Calculated properties

| Formula | Symmetry | Case | Method | Remark | Result | measured |
|---|---|---|---|---|---|---|
| α-Sn | Fd3̄m | -0.75% biaxial strain parallel to (001) | DFT (r2SCAN) | - | density of states within about 0.2 eV of the Fermi energy 0.029 states/eV per atom; E_strain 0.875 meV per atom; mean biaxial stress (tension positive) -0.524 GPa | - |
| InGa2N3 | Cm | Cm order with 44% unlike pairs | DFT-PBEsol | - | energy difference ΔE with respect to the Cm arrangement having 50% dissimilar-atom pairs 19.39 meV per atom | - |
| La₄Si₃O₁₂ | R3̄ | - | MACE-MPA-0 (machine-learned potential) | without LO-TO splitting | maximum zone-center phonon frequency (no LO-TO splitting) 799 cm^-1 | - |
| CuAg₂Co | P6̄m2 | -0.5% biaxial strain parallel to (0001) | DFT-PBE | - | density of states within about 0.2 eV of the Fermi energy 0.689 states/eV per atom; average Fermi velocity 4.574 10⁵ m/s; spin polarization ratio near the Fermi energy -53.66 %; maximum atom-resolved spin moment 1.811 Bohr magnetons; E_strain 0.760 meV per atom; mean biaxial stress (tension positive) -1.220 GPa | - |
| HfO₂ | P4₂/nmc | - | DFT-PBE | - | E_form -3.57 eV atom⁻¹ | HfO2 (phase not stated): formation enthalpy = -1118 kJ/mol (298 K) |
| NaCl-type AgCl | - | +1% biaxial strain parallel to (001) | GFN1-xTB (tight binding) | - | V/N 22.0 Å³/atom | unstrained AgCl (Fm-3m): volume = 21.33 Å³/atom (diffraction) |
| InGaN2 | Pmc21 | - | DFT-PBE | - | electron band mass 0.05 m_0 | - |
| zinc-blende GaAs | F4̄3m | +1% uniaxial strain parallel to [110] | GFN1-xTB (tight binding) | - | lowest ω_opt(Γ) (< 0 if imaginary) 208.8 cm^-1 | - |